Simulation summary

| Formula | Space group | System | Theory | Remark | Result | observed |
|---|---|---|---|---|---|---|
| C<sub>18</sub>H<sub>8</sub>N<sub>4</sub>O<sub>2</sub> | C2/m | at 1 GPa | HSE06+D3(BJ) | doubtful | hole effective mass (harmonic mean over directions) 1.746 m₀ | - |
| Ti3Mo5 | Imm2 | - | PET-OMAD-S (machine-learned potential) | - | volume 15.3 A^3/atom | - |
| Y<sub>4</sub>PdNi<sub>2</sub>Zn | R-3m | - | WC | - | electronic DOS in a window of about ±0.2 eV centered on the Fermi energy 0.745 states/eV per atom | - |
| MgSc<sub>2</sub>Ge<sub>2</sub> | P4/mbm | +0.75% shear strain between [001] and [110] | DFT-r2SCAN | - | electronic DOS in a window of about ±0.2 eV centered on the Fermi energy 0.282 states/eV per atom; E(ε) − E(0) 0.268 meV atom⁻¹; σ<sub>shear</sub> 0.600 GPa | - |
| Sr5CaLi4 | P4/mmm | on the lattice of Sr5CaMg4 | DFT-r2SCAN | - | mean NN distance 3.670 angstrom; ⟨d⟩ from the Li site to its 8 NNs 3.640 angstrom | - |
| ordered K<sub>0.5</sub>Li<sub>0.5</sub>Sn<sub>2</sub>Br<sub>5</sub> | I422 | on the lattice of KLiSn4I10 | optB88-vdW | - | hole effective mass (harmonic mean over directions) 2.340 m₀ | - |
| Ag<sub>2</sub>Se | P-3m1 | - | DFT-r2SCAN | doubtful | average band velocity magnitude at E<sub>F</sub> 3.797 10⁵ m/s | - |
| CuInSi<sub>2</sub>O<sub>6</sub> | R3 | +0.5% biaxial strain in the (0001) plane | DFT-HSE06 | - | m<sub>e</sub>* 0.36 m₀ | - |
| CoPt<sub>7</sub> | Fm-3m | - | DFT-PBEsol | - | degree of spin polarisation around E<sub>F</sub> -33.44 %; isotropic shear modulus μ (Hill approximation) 90.04 GPa; Hill-averaged Young's modulus 243.8 GPa; elastic modulus C<sub>11</sub> 369.1 GPa; elastic modulus C<sub>12</sub> 232.6 GPa; elastic modulus C<sub>44</sub> 108.4 GPa | - |
| ordered SrZr<sub>0.5</sub>Ti<sub>0.5</sub>N<sub>2</sub> | P4mm | - | PET-MAD-S 1.6 (machine-learned potential) | - | elastic modulus C<sub>44</sub> 61.64 GPa; Poisson's ratio (Hill) 0.339 | - |
| NiAs-type CrS | P6<sub>3</sub>/mmc | on the lattice of NbS | LDA+SOC | - | calculated band gap E<sub>g</sub> 0.00 eV | - |
| Fe<sub>4</sub>CoAl<sub>5</sub> | P4/mmm | - | PBEsol+SOC | - | magnetic moment per atom 0.26 μ_B/atom | - |
| Ir<sub>7</sub>In | Fm-3m | - | MACE-MPA-0 (machine-learned potential) | - | heat of formation 0.05 eV atom⁻¹ | - |
| ordered Rh<sub>5</sub>Sn<sub>0.5</sub>Ge<sub>2.5</sub> | Pm | +3% biaxial strain in the (001) plane | MS-B86bl | - | electronic DOS in a window of about ±0.4 eV centered on the Fermi energy 0.552 states/eV per atom | - |
| cinnabar (HgS) | P3<sub>2</sub>21 | -1.5% biaxial strain in the (11-20) plane | r²SCAN+D3(BJ) | - | volume 23.7 A^3/atom | unstrained HgS (P3221): volume = 23.55 Å³/atom (diffraction) |
| IrCo6Ag5 | Cmmm | - | HSE12 | - | magnetic moment per atom 1.13 μ_B/atom | - |